{"formula": "layered perovskite Ta2SrLi2O7", "sg": "I4/mmm", "case": "+2.4% (001) biaxial strain", "xc": "AM05", "calculated band gap [eV]": 2.1, "observed": "unstrained Ta2SrLi2O7 (I4/mmm): band gap 3.9 eV (powder, diffuse reflectance)"}